DFT results

Within DFT-PBEsol, PbTiO3 in R3m is found to have an average volume per atom of 12 Å^3/atom. In experiments on PbTiO3 (P4mm), the volume is 12.62 Å³/atom (298 K, diffraction).